First-principles data

Formula & Space group & Theory & Result & expt. \\
\hline
Rb2Te5 & C2/m & HSE06 hybrid DFT & computed least direct gap 1.09 eV; computed band gap with spin-orbit coupling 0.75 eV & - \\
bixbyite indium oxide & No. 206 & HSE06 hybrid DFT & computed least direct gap 2.60 eV; computed band gap with spin-orbit coupling 2.59 eV & band gap = 2.8 eV (cubic, direct), band gap = 2.9 eV (bixbyite) \\
bismuth metasilicate & No. 36 & HSE06 hybrid DFT & computed least direct gap 4.02 eV & - \\
BaN$_{7}$Si$_{4}$Y & No. 186 & HSE06 hybrid DFT & computed least direct gap 4.41 eV & optical gap = 4.9 eV (for creating an exciton, at an unstated temperature, by diffuse reflectance) \\
K2NaInAs2 & Ibam & HSE06 hybrid DFT & computed least direct gap 1.42 eV & - \\
rock-salt strontium sulfide & No. 225 & HSE06 hybrid DFT & computed least direct gap 3.99 eV & smallest direct gap = 4.83 eV (NaCl structure, 2 K, at X) \\
Mg5Se4S & I-4 & HSE06 hybrid DFT & computed least direct gap 3.75 eV & - \\
BeHg$_{3}$Te$_{4}$ & No. 121 & HSE06 hybrid DFT & computed least direct gap 0.87 eV & - \\